Compound	Space group	Case	Theory	Remark	Computed bandgap [eV]	measured
Mg2OS	P-6m2	at 10 GPa	GGA-PBEsol	-	1.01	-
Na3SbTe4	Pm-3m	-	rSCAN	-	0.00	-
BaSnN2C2S2Cl2	Pm	+1.6% biaxial strain in the (001) plane	HSE06@PBE	doubtful: the step to a band edge, which was taken from another method's bands, may not hold here	3.45	-
NbW3S8	Cm	-3% uniaxial strain along [010]	GFN1-xTB (tight binding)	-	0.00	-
InGaSSe	-	2D form	WC	-	1.27	-
MgZnO2	P3m1	-	vdW-DF-cx	-	1.84	Mg0.5Zn0.5O (alloy): band gap = 4.5 eV (film)
BaSrTi2O6	P4/mmm	-	GW (G₀W₀@PBE)	-	3.22	Ba0.5Sr0.5TiO3 (alloy, Pm-3m): optical gap = 3.05 eV (film, spin-coated at 5500 rpm on Si(100), annealed 850 C, reflectance Tauc plot)
BN	P-6m2	+1.5% biaxial strain in the (0001) plane	GW (G₀W₀@PBE)	-	5.85	unstrained BN (P-6m2): optical gap = 6.04 eV (deep-UV cryogenic micro-photoluminescence of the exciton)
Ba2TiSnO6	P4/mmm	-	GGA-PBE	doubtful	1.81	-
CuBiCl4	Cmmm	-	HSE	-	2.19	-
AlBNP	P3m1	-	HSE06@PBE	-	2.06	-
beta-SiC	-	-	GW (G₀W₀@PBE)	-	2.23	band gap = 2.36 eV (3C, 300 K)